OsGeP4 (space group C2/c) was studied in r2SCAN meta-GGA, where its volume equals 16.3 Å³/atom.

Measurements on Mo2Cs3Br9 (P63/mmc) find a volume of 33.06 Å³/atom (diffraction). rhombohedral Mo$_{2}$Cs$_{3}$Br$_{9}$ (space group #160) was studied in r2SCAN meta-GGA, where its volume equals 35.3 Å³/atom.